Calculations on NiPtFeCr [Pmm2, orthorhombic] (+1.5% biaxial strain in the (100) plane, other dimensions held) with DFT-PBEsol yield a density of states within about 0.4 eV of the Fermi energy of 0.979 states/eV per atom, a largest local spin magnetic moment μ$_{spin}$ of 2.555 μB, an energy difference ΔE with respect to the unstrained lattice of 8.657 meV/atom and a direction-averaged in-plane stress σ$_{ip}$ (positive for tension) of 7.385 GPa. Calculations on ReAg [Cmmm] with vdW-DF2 yield a formation energy per atom of 0.69 eV atom⁻¹. Calculations on a sheet of vanadium pentoxide (V$_{2}$O$_{5}$) with DFT-r2SCAN yield an electron affinity χ of 7.35 eV. With DFT-PBEsol, we obtain for Sr2SiMnO6 [P-3m1] (remark: not the ground state) a lowest ω$_{opt}$(Γ) (< 0 if imaginary) of -55.81 cm⁻¹. Calculations on AlIn$_{3}$Sb$_{3}$As [Pmmm, orthorhombic] (+1.6% uniaxial strain along [100]) with DFT-PBE yield a density of states within about 0.2 eV of the Fermi energy of 0.559 states/eV per atom, an energy difference ΔE with respect to the unstrained lattice of 0.907 meV/atom and a tension-positive uniaxial stress of 0.513 GPa. Calculations on SnB$_{2}$CrO$_{6}$ [P$\bar{1}$, triclinic] with PBE+U yield a formation energy per atom of -2.40 eV atom⁻¹. In the lab, unstrained InS (Pnnm) shows a highest zone-centre phonon of 317.6 cm⁻¹ (single crystal, 300 K, Raman scattering). Calculations on InS [P-6m2] (-1.5% biaxial strain in the (0001) plane) with PBE+D3(BJ) (remark: without LO-TO splitting) yield a highest Γ-point phonon frequency of 300 cm⁻¹. Calculations on Al$_{2}$Sc$_{2}$Y$_{3}$N$_{7}$ [R3m, rhombohedral] (-1.5% biaxial strain in the (0001) plane) with DFT-PBE yield a perpendicular strain ε$_{⊥}$ along the (0001) normal of 0.652 %. Calculations on beta-NaFeO2-type lithium thioindate (+2.25% shear strain between [100] and [010]) with PBE+D3(BJ) yield an energy difference ΔE with respect to the unstrained lattice of 0.558 meV/atom and a τ$_{shear}$ of 0.352 GPa. With SevenNet-l3i5 (machine-learned potential), we obtain for matlockite-type CaFCl an incompressibility of 45 GPa. With HSE06@PBE, we obtain for GeSi$_{2}$ [P$\bar{3}$m1, trigonal] (+2.4% uniaxial strain along [1-100], other dimensions held) (remark: doubtful: the k-points may have missed a band edge, or a crossing of bands) a computed electronic band gap of 1.06 eV. Calculations on GaB$_{7}$N$_{8}$ [Imm2, orthorhombic] (at 0.5 GPa) with rev-vdW-DF2 yield a volume of 9.6 Å^3/atom. Calculations on SnGe3 [R3m] (+3% shear strain between [0001] and [1-100]) with DFT-r2SCAN yield a density of states within about 0.2 eV of the Fermi energy of 0.037 states/eV per atom, an energy difference ΔE with respect to the unstrained lattice of 2.725 meV/atom and a τ$_{shear}$ of 1.110 GPa. With DFT-PBE, we obtain for Fe$_{2}$Ti$_{2}$Ba$_{2}$As$_{4}$O [I4/mmm, tetragonal] (+1.2% biaxial strain in the (001) plane) (remark: doubtful) a perpendicular strain ε$_{⊥}$ along the (001) normal of -1.282 %. Calculations on AgNiCu$_{2}$ [F$\bar{4}$3m, cubic] with DFT-PBEsol yield a density of states within about 0.2 eV of the Fermi energy of 0.470 states/eV per atom and a Fermi velocity averaged over the Fermi surface of 5.681 10⁵ m/s. Experimentally, unstrained HfN (cubic, Fm-3m) has a shear modulus of 202 GPa. Experimentally, unstrained HfN (rock salt, Fm-3m) has a Young's modulus of 411 GPa. With PW91, we obtain for hafnium nitride (HfN) [Fm$\bar{3}$m, cubic] (on the lattice of TiN) a density of states within about 0.2 eV of the Fermi energy of 0.251 states/eV per atom, a Fermi velocity averaged over the Fermi surface of 12.61 10⁵ m/s, a Voigt–Reuss–Hill shear modulus of 253.0 GPa, a Hill-averaged Young's modulus of 662.5 GPa, an elastic stiffness c11 of 1312 GPa and an elastic stiffness c12 of 211.8 GPa. With DFT-r2SCAN, we obtain for HfSi$_{4}$Ge$_{5}$ [I$\bar{4}$m2, tetragonal] a volume of 22.7 Å^3/atom. With rVV10, we obtain for Co$_{4}$YCeSi$_{4}$ [C2/m, monoclinic] (remark: doubtful: it includes the strain energy of another functional's geometry) a formation energy per atom of -0.69 eV atom⁻¹. Calculations on CsCl-type SiRu (-1.6% biaxial strain in the (001) plane) with AM05 yield a density of states within about 0.2 eV of the Fermi energy of 0.109 states/eV per atom, an energy difference ΔE with respect to the unstrained lattice of 12.07 meV/atom and a direction-averaged in-plane stress σ$_{ip}$ (positive for tension) of -9.985 GPa. With PBE+U, we obtain for monoclinic silver orthovanadate a net magnetic moment μ of 0.00 μ_B/atom. Calculations on Ti$_{2}$ZrNbSi$_{8}$ [Amm2, orthorhombic] with r2SCAN+SOC (remark: doubtful: it includes the strain energy of another functional's geometry) yield a formation energy per atom of -0.53 eV atom⁻¹. With DFT-PBE, we obtain for LiHf [P$\bar{6}$m2, hexagonal] a density of states within about 0.2 eV of the Fermi energy of 1.063 states/eV per atom and a Fermi velocity averaged over the Fermi surface of 3.683 10⁵ m/s. Calculations on NiCoFe$_{2}$ [Pmmm, orthorhombic] (+3% biaxial strain in the (100) plane) with LAK yield a net magnetic moment μ of 2.06 μ_B/atom. With DFT (LDA), we obtain for AgSe [Fm$\bar{3}$m, cubic] a cell length a of 5.353 Å, a D$_{calc}$ of 8.093 g/cc, an avg. NN distance r$_{NN}$ of 2.676 Å and a shortest Ag–X distance (X any atom) of 2.676 Å.